Within DFT (PBE), RhCo (space group P-6m2, no. 187) (under biaxial strain of +2% in the (0001) plane, other dimensions fixed) is found to have an avg. NN distance r_NN of 2.619 Å, a shortest Rh–X distance (X in the first shell) of 2.619 Å and a longest Rh bond length in the first coordination shell of 2.713 Å. Within PET-MAD-S 1.6 (machine-learned potential), ordered AlP0.2As0.8 (space group R3m, no. 160) is found to have a volume of 22.4 Å^3/atom. Within DFT (PBEsol), AlBN2 (space group P3m1) is found to have a calculated direct gap E_g,dir of 4.795 eV. Experiment gives unstrained InGaO3 (P63/mmc) a volume of 11.42 Å³/atom (diffraction). Within DFT (PBEsol), InGaO3 II (under biaxial strain of -1% in the (0001) plane) is found to have a volume of 11.5 Å^3/atom. CaZrO3 (space group P4mm, no. 99) was studied in HSE06@PBE, where its calculated direct gap E_g,dir equals 5.649 eV. CrWN2 (space group P-6m2, no. 187) (under biaxial strain of -1.5% in the (0001) plane) was studied in DFT (LDA), where its total magnetic moment per atom equals 0.00 Bohr magnetons per atom. Within PBE+D3(BJ), Hf2ZrTiS8 (space group P2/m) (+4.5% uniaxial strain along [010], other dimensions held) is found to have an avg. NN distance r_NN of 2.502 Å, a shortest Zr–X distance (X in the first shell) of 2.558 Å and a longest Zr bond length in the first coordination shell of 2.574 Å. Ta3N5 (space group Imm2, no. 44) (under biaxial strain of +3% in the (001) plane, other dimensions fixed) was studied in DFT (PBEsol), where its harmonic mean of the directional hole effective masses equals 1.162 m0, its total energy per atom referenced to zero strain equals 35.45 meV/atom and its average of the two in-plane principal stresses (tension taken as positive) equals 15.31 GPa. Within HSE06@PBE, ordered Rb0.5K0.5CaF3 (space group Fm-3m, no. 225) is found to have a calculated direct gap E_g,dir of 8.565 eV. Within DFT (PBE), Mn2FeSi (space group Fm-3m, no. 225) (remark: not the ground state) is found to have a ΔE_f of -0.28 eV atom⁻¹. Si2CGe (space group P3m1, no. 156) (at 16 GPa) was studied in GFN1-xTB (tight binding), where its volume equals 14.2 Å^3/atom. Sr3PbTi2O9 (space group P-3m1, no. 164) was studied in DFT (PBE), where its harmonic mean of the directional hole effective masses equals 1.124 m0. Within PET-OMat-S (machine-learned potential), Ru3Co (space group Imm2, no. 44) (uniaxial strain ∥ [010]: +3%) is found to have a volume of 13.2 Å^3/atom. ordered In0.625Ga0.125Al0.25As0.75Sb0.25 (space group Pm, no. 6) was studied in DFT (r2SCAN), where its average of the 4 shortest interatomic distances from the As site equals 2.595 Å. CdSn2GeO4 (space group Cm, no. 8) was studied in DFT (PBEsol), where its calculated direct gap E_g,dir equals 1.411 eV. RhPt (space group P4/mmm, no. 123) (under biaxial strain of +0.8% in the (110) plane) was studied in DFT (PBEsol), where its lattice parameter along the a axis equals 2.721 Å, its c lattice constant equals 3.873 Å, its mass per unit volume equals 17.25 g/cm³, its avg. NN distance r_NN equals 2.719 Å, its shortest Rh–X distance (X in the first shell) equals 2.719 Å and its longest Rh bond length in the first coordination shell equals 2.742 Å. CuInPCl (space group I212121) was studied in DFT (PBEsol), where its lattice parameter along the a axis equals 5.680 Å, its unit cell dimension b equals 5.943 Å, its c lattice constant equals 10.73 Å, its mass per unit volume equals 4.488 g/cm³, its avg. NN distance r_NN equals 2.338 Å and its shortest P–X distance (X in the first shell) equals 2.203 Å. Within DFT (r2SCAN), TaWN2 (space group Cm, no. 8) (under biaxial strain of -0.8% in the (001) plane) is found to have a longest Ta bond length in the first coordination shell of 2.075 Å and a lattice strain Δd/d_0 of the (001) planes of 0.611 %. In the lab, Y3GaO6 (Cmc21) shows a band gap of 5.49 eV (powder, UV-visible absorption). Y3GaO6 (space group R3) was studied in hybrid DFT (HSE06), where its calculated direct gap E_g,dir equals 5.794 eV. Within PET-OMat-S (machine-learned potential), Ag3CuPd2Sn2 (space group Amm2, no. 38) (remark: without LO-TO splitting) is found to have a highest phonon wavenumber at q = 0 (without LO–TO splitting) of 169 cm^-1. Within DFT (PBEsol), Mg4VN4 (space group P-43m) (-1.2% biaxial strain in the (110) plane) is found to have a mass per unit volume of 3.160 g/cm³, an avg. NN distance r_NN of 2.030 Å, a shortest N–X distance (X in the first shell) of 1.973 Å, a longest N bond length in the first coordination shell of 2.137 Å and a lattice strain Δd/d_0 of the (110) planes of 0.861 %. Within TPSS, VReS2Te2 (space group P-6m2, no. 187) is found to have an average DOS within approximately ±0.2 eV of the Fermi level of 0.526 states/eV per atom. Within HSE06@PBE, MoSeTe (space group P6_3mc, no. 186) is found to have a calculated bandgap of 1.04 eV. Within DFT (PBE), TiSiC2 (space group P63mc) is found to have a volume of 11.8 Å^3/atom. In3B5N8 (space group Pmm2, no. 25) was studied in rev-vdW-DF2, where its ΔE_f equals -0.21 eV atom⁻¹. ordered Hf0.5Zr0.5N (space group P-6m2, no. 187) was studied in DFT (r2SCAN) (remark: doubtful), where its average band velocity magnitude at E_F equals 4.775 10⁵ m/s. Within DFT (LDA), VPbSSe3 (space group P3m1, no. 156) is found to have a total magnetic moment per atom of 0.18 Bohr magnetons per atom. Within DFT (PBEsol), Sc2V2PtCu (space group P4/mmm, no. 123) is found to have a volume of 15.9 Å^3/atom. Within PBE+U, KFeTe2 (space group C2/c, no. 15) (under biaxial strain of +3% in the (010) plane) is found to have a total magnetic moment per atom of 0.00 Bohr magnetons per atom. When FeSe2 (Pnnm) is measured, the formation enthalpy is -108.7 kJ/mol, or -0.3755 eV/atom (powder, 298.15 K, assessed thermochemical data). marcasite-type FeSe2 was studied in DFT (r2SCAN) (remark: doubtful: it includes the strain energy of another functional's geometry), where its ΔE_f equals -0.30 eV atom⁻¹. ordered AlP0.75As0.25 (space group Cm, no. 8) was studied in DFT (PBEsol) (remark: without LO-TO splitting), where its highest phonon wavenumber at q = 0 (without LO–TO splitting) equals 430 cm^-1. ordered Ta0.8Nb0.2C (space group R-3m, no. 166) (uniaxial strain ∥ [0001]: -2%) was studied in SevenNet-0 (machine-learned potential), where its volume equals 11.2 Å^3/atom.